At the r2SCAN+rVV10 level, Ca5GeBr12 (C2/m, monoclinic) shows a highest phonon frequency ω_max of 258 cm-1, a highest zone-center longitudinal optical phonon frequency of 258 cm-1, a first moment of the normalized phonon density of states of 120 cm-1, a θD (from mean phonon frequency) of 231 K, a largest frequency gap in the phonon band structure of 30 cm-1 and a phonon zero-point energy EZP of 22.4 meV atom⁻¹.
According to DFT (r2SCAN), LaSiO3F (P-62c, hexagonal) has a highest phonon frequency ω_max of 1145 cm-1, a first moment of the normalized phonon density of states of 409 cm-1, a θD (from mean phonon frequency) of 784 K, a largest frequency gap in the phonon band structure of 170 cm-1, a phonon zero-point energy EZP of 76.0 meV atom⁻¹ and a cv at 298 K of 0.462 kJ/(kg K).
According to DFT (r2SCAN), Ba3Si4P6 (P2_1/m, monoclinic) has a highest phonon frequency ω_max of 502 cm-1, a highest zone-center longitudinal optical phonon frequency of 502 cm-1, a first moment of the normalized phonon density of states of 240 cm-1, a θD (from mean phonon frequency) of 460 K, a largest frequency gap in the phonon band structure of 23 cm-1 and a phonon zero-point energy EZP of 44.6 meV atom⁻¹.
At the DFT (r2SCAN) level, Ga3Ru (P4_2/mnm, tetragonal) shows a highest phonon frequency ω_max of 345 cm-1, a highest zone-center longitudinal optical phonon frequency of 345 cm-1, a first moment of the normalized phonon density of states of 170 cm-1, a θD (from mean phonon frequency) of 326 K, a largest frequency gap in the phonon band structure of 0 cm-1 and a phonon zero-point energy EZP of 31.6 meV atom⁻¹.
At the DFT (r2SCAN) level, Ca4SiP4 (P42/nmc) shows a highest phonon frequency ω_max of 474 cm-1, a highest zone-center longitudinal optical phonon frequency of 474 cm-1, a first moment of the normalized phonon density of states of 219 cm-1, a θD (from mean phonon frequency) of 420 K, a largest frequency gap in the phonon band structure of 64 cm-1 and a phonon zero-point energy EZP of 40.7 meV atom⁻¹.
At the DFT (r2SCAN) level, rubidium barium phosphate (RbBaPO4) (Pnma, orthorhombic) shows a highest phonon frequency ω_max of 1080 cm-1, a highest zone-center longitudinal optical phonon frequency of 1080 cm-1, a first moment of the normalized phonon density of states of 382 cm-1, a θD (from mean phonon frequency) of 732 K, a largest frequency gap in the phonon band structure of 343 cm-1 and a phonon zero-point energy EZP of 71.0 meV atom⁻¹.
At the r2SCAN+U level, CoSrLiF6 (P2_1/c, monoclinic) shows a highest phonon frequency ω_max of 603 cm-1, a highest zone-center longitudinal optical phonon frequency of 603 cm-1, a first moment of the normalized phonon density of states of 268 cm-1, a θD (from mean phonon frequency) of 515 K, a largest frequency gap in the phonon band structure of 0 cm-1 and a phonon zero-point energy EZP of 49.9 meV atom⁻¹.
At the r2SCAN+rVV10 level, SnCdAg2SeS3 (Cm, monoclinic) shows a highest phonon frequency ω_max of 353 cm-1, a highest zone-center longitudinal optical phonon frequency of 353 cm-1, a first moment of the normalized phonon density of states of 158 cm-1, a θD (from mean phonon frequency) of 302 K, a largest frequency gap in the phonon band structure of 47 cm-1 and a phonon zero-point energy EZP of 29.3 meV atom⁻¹.
At the DFT (r2SCAN) level, Rh5Ti3 (Pbam, orthorhombic) shows a highest phonon frequency ω_max of 323 cm-1, a first moment of the normalized phonon density of states of 176 cm-1, a θD (from mean phonon frequency) of 337 K, a largest frequency gap in the phonon band structure of 0 cm-1, a phonon zero-point energy EZP of 32.7 meV atom⁻¹ and a cv at 298 K of 0.284 kJ/(kg K).
At the DFT (r2SCAN) level, AgRuO4 (I-4) (remark: may be too low, without LO-TO splitting) shows a highest phonon frequency ω_max of 847 cm-1.
At the DFT (r2SCAN) level, PtCa2Ge3 (P6/mmm, hexagonal) shows a highest phonon frequency ω_max of 270 cm-1, a first moment of the normalized phonon density of states of 148 cm-1, a θD (from mean phonon frequency) of 284 K, a largest frequency gap in the phonon band structure of 9 cm-1, a phonon zero-point energy EZP of 27.6 meV atom⁻¹ and a cv at 298 K of 0.289 kJ/(kg K). When it is measured, the Debye temperature is 305 K (calorimetric, specific heat).
According to DFT (r2SCAN), TaInZn2N4 (Pmn2_1, orthorhombic) has a highest phonon frequency ω_max of 823 cm-1, a first moment of the normalized phonon density of states of 354 cm-1, a θD (from mean phonon frequency) of 679 K, a largest frequency gap in the phonon band structure of 146 cm-1, a phonon zero-point energy EZP of 65.9 meV atom⁻¹ and a cv at 298 K of 0.315 kJ/(kg K).
At the DFT (r2SCAN) level, lithium fluoride (LiF) shows a highest phonon frequency ω_max of 659 cm-1, a highest zone-center longitudinal optical phonon frequency of 659 cm-1, a first moment of the normalized phonon density of states of 336 cm-1, a θD (from mean phonon frequency) of 645 K, a largest frequency gap in the phonon band structure of 0 cm-1 and a phonon zero-point energy EZP of 62.5 meV atom⁻¹. As measured, it has a zone-centre LO phonon of 665 cm⁻¹ (infrared optical spectra) and a Debye temperature of 732 K (calorimetric, low-temperature specific heat).
At the DFT (r2SCAN) level, GaInO3 (R-3, rhombohedral) shows a highest phonon frequency ω_max of 666 cm-1, a first moment of the normalized phonon density of states of 353 cm-1, a θD (from mean phonon frequency) of 677 K, a largest frequency gap in the phonon band structure of 0 cm-1, a phonon zero-point energy EZP of 65.6 meV atom⁻¹ and a cv at 298 K of 0.414 kJ/(kg K).
At the DFT (r2SCAN) level, AgIrF7 (Pnma) (remark: has imaginary modes; may be too low, without LO-TO splitting) shows a highest phonon frequency ω_max of 711 cm-1.
According to DFT (r2SCAN), PbFCl-type calcium hydride chloride has a highest phonon frequency ω_max of 1155 cm-1, a highest zone-center longitudinal optical phonon frequency of 1155 cm-1, a first moment of the normalized phonon density of states of 427 cm-1, a θD (from mean phonon frequency) of 820 K, a largest frequency gap in the phonon band structure of 537 cm-1 and a phonon zero-point energy EZP of 79.5 meV atom⁻¹.
At the r2SCAN+U level, hexagonal FeInO3 (P63/mmc) shows a highest phonon frequency ω_max of 664 cm-1, a first moment of the normalized phonon density of states of 346 cm-1, a θD (from mean phonon frequency) of 665 K, a largest frequency gap in the phonon band structure of 0 cm-1, a phonon zero-point energy EZP of 64.4 meV atom⁻¹ and a cv at 298 K of 0.444 kJ/(kg K).
At the DFT (r2SCAN) level, NaCs2AsO4 (P2_1/m, monoclinic) shows a highest phonon frequency ω_max of 837 cm-1, a highest zone-center longitudinal optical phonon frequency of 836 cm-1, a first moment of the normalized phonon density of states of 280 cm-1, a θD (from mean phonon frequency) of 536 K, a largest frequency gap in the phonon band structure of 346 cm-1 and a phonon zero-point energy EZP of 52.0 meV atom⁻¹.
At the DFT (r2SCAN) level, europium thioaluminate (EuAl2S4) (Cccm, orthorhombic) shows a highest phonon frequency ω_max of 525 cm-1, a first moment of the normalized phonon density of states of 248 cm-1, a θD (from mean phonon frequency) of 476 K, a largest frequency gap in the phonon band structure of 20 cm-1, a phonon zero-point energy EZP of 46.2 meV atom⁻¹ and a cv at 298 K of 0.452 kJ/(kg K).
According to r2SCAN+U, SrMg14NiO16 (P4/mmm) has a highest phonon frequency ω_max of 813 cm-1, a highest zone-center longitudinal optical phonon frequency of 759 cm-1, a first moment of the normalized phonon density of states of 365 cm-1, a θD (from mean phonon frequency) of 699 K, a largest frequency gap in the phonon band structure of 0 cm-1 and a phonon zero-point energy EZP of 67.8 meV atom⁻¹.
At the DFT (r2SCAN) level, monoclinic LiYO2 (P21/c) shows a highest phonon frequency ω_max of 712 cm-1, a highest zone-center longitudinal optical phonon frequency of 712 cm-1, a first moment of the normalized phonon density of states of 345 cm-1, a θD (from mean phonon frequency) of 661 K, a largest frequency gap in the phonon band structure of 0 cm-1 and a phonon zero-point energy EZP of 64.1 meV atom⁻¹.
According to DFT (r2SCAN), rubidium metavanadate (RbVO3) (Pbcm, orthorhombic) has a highest phonon frequency ω_max of 1011 cm-1, a highest zone-center longitudinal optical phonon frequency of 1011 cm-1, a first moment of the normalized phonon density of states of 344 cm-1, a θD (from mean phonon frequency) of 661 K, a largest frequency gap in the phonon band structure of 149 cm-1 and a phonon zero-point energy EZP of 64.0 meV atom⁻¹.
According to DFT (r2SCAN), Ho3Ga5O12 (Ia-3d) has a highest phonon frequency ω_max of 755 cm-1, a first moment of the normalized phonon density of states of 361 cm-1, a θD (from mean phonon frequency) of 693 K, a largest frequency gap in the phonon band structure of 19 cm-1, a phonon zero-point energy EZP of 67.2 meV atom⁻¹ and a cv at 298 K of 0.367 kJ/(kg K).
According to r2SCAN+U, In2CoTeO8 (Cmmm, orthorhombic) (remark: may be too low, without LO-TO splitting) has a highest phonon frequency ω_max of 793 cm-1.
At the r2SCAN+rVV10 level, ZnErRbTe3 (Cmcm, orthorhombic) shows a highest phonon frequency ω_max of 198 cm-1, a highest zone-center longitudinal optical phonon frequency of 198 cm-1, a first moment of the normalized phonon density of states of 99 cm-1, a θD (from mean phonon frequency) of 189 K, a largest frequency gap in the phonon band structure of 0 cm-1 and a phonon zero-point energy EZP of 18.3 meV atom⁻¹.
According to r2SCAN+rVV10, MoWSe4 (P-3m1, trigonal) has a highest phonon frequency ω_max of 355 cm-1, a first moment of the normalized phonon density of states of 197 cm-1, a θD (from mean phonon frequency) of 379 K, a largest frequency gap in the phonon band structure of 0 cm-1, a phonon zero-point energy EZP of 36.7 meV atom⁻¹ and a cv at 298 K of 0.231 kJ/(kg K).
At the DFT (r2SCAN) level, AgCs3F7 (P4/mbm, tetragonal) (remark: has imaginary modes; may be too low, without LO-TO splitting) shows a highest phonon frequency ω_max of 617 cm-1.
According to r2SCAN+U, perovskite TiYO3 has a highest phonon frequency ω_max of 678 cm-1, a highest zone-center longitudinal optical phonon frequency of 678 cm-1, a first moment of the normalized phonon density of states of 339 cm-1, a θD (from mean phonon frequency) of 649 K, a largest frequency gap in the phonon band structure of 54 cm-1 and a phonon zero-point energy EZP of 63.0 meV atom⁻¹.
At the r2SCAN+U level, V4CrCoO12 (P1, triclinic) shows a highest phonon frequency ω_max of 1001 cm-1, a highest zone-center longitudinal optical phonon frequency of 991 cm-1, a first moment of the normalized phonon density of states of 397 cm-1, a θD (from mean phonon frequency) of 762 K, a largest frequency gap in the phonon band structure of 41 cm-1 and a phonon zero-point energy EZP of 73.8 meV atom⁻¹.
According to DFT (r2SCAN), spinel zinc indate (Fd-3m, cubic) has a highest phonon frequency ω_max of 596 cm-1, a first moment of the normalized phonon density of states of 320 cm-1, a θD (from mean phonon frequency) of 615 K, a largest frequency gap in the phonon band structure of 30 cm-1, a phonon zero-point energy EZP of 59.6 meV atom⁻¹ and a cv at 298 K of 0.390 kJ/(kg K).
At the DFT (r2SCAN) level, Li2PdP2O7 (Imma) shows a highest phonon frequency ω_max of 1237 cm-1, a highest zone-center longitudinal optical phonon frequency of 1236 cm-1, a first moment of the normalized phonon density of states of 496 cm-1, a θD (from mean phonon frequency) of 951 K, a largest frequency gap in the phonon band structure of 140 cm-1 and a phonon zero-point energy EZP of 92.2 meV atom⁻¹.
At the r2SCAN+U level, FeMnMg30O32 (Pmmm, orthorhombic) shows a highest phonon frequency ω_max of 695 cm-1, a highest zone-center longitudinal optical phonon frequency of 693 cm-1, a first moment of the normalized phonon density of states of 392 cm-1, a θD (from mean phonon frequency) of 752 K, a largest frequency gap in the phonon band structure of 0 cm-1 and a phonon zero-point energy EZP of 72.9 meV atom⁻¹.